1. HfTi3NbN5 (Imm2): DFT-LDA (remark: doubtful: it includes the strain energy of another functional's geometry) formation energy -2.0 eV atom⁻¹
2. tetragonal MoO₃ (P4/nmm, No. 129): r²SCAN formation energy -2.1 eV atom⁻¹; vs experiment: MoO3 (orthorhombic, Pnma): formation enthalpy = -745 kJ/mol (298 K)
3. monoclinic Mo₃ReS₅Te₃ (Pm, No. 6): rev-vdW-DF2 formation energy -0.5 eV atom⁻¹
4. orthorhombic RhGe (Pnma, No. 62): rev-vdW-DF2 (remark: doubtful: it includes the strain energy of another functional's geometry) formation energy -0.5 eV atom⁻¹; vs experiment: formation enthalpy = -110 kJ/mol (by direct synthesis calorimetry)
5. HfGe5N4O6 (Cm): GGA-PBE (remark: doubtful: it includes the strain energy of another functional's geometry) formation energy -1.0 eV atom⁻¹
6. orthorhombic SiGe (Iba2, No. 45): PET-OMat-S (machine-learned potential) formation energy 0.2 eV atom⁻¹
7. rhombohedral RuIr (R3̄m, No. 166): GGA-PBEsol formation energy 0.0 eV atom⁻¹
8. rhombohedral LiSbTiSnO₆ (R3, No. 146): GGA-PBE formation energy -2.0 eV atom⁻¹
9. ThTe2I2 (C2/m): rVV10 formation energy -1.2 eV atom⁻¹
10. CdBiO2Cl (P21/m): PBE+D3(BJ) formation energy -1.3 eV atom⁻¹
11. rhombohedral Ga₃Al₂NP₄ (R3m, No. 160): PET-OMat-S (machine-learned potential) formation energy -0.4 eV atom⁻¹
12. tetragonal HfZrO₄ (I4₁/a, No. 88): GGA-PBE (remark: doubtful: it includes the strain energy of another functional's geometry) formation energy -3.5 eV atom⁻¹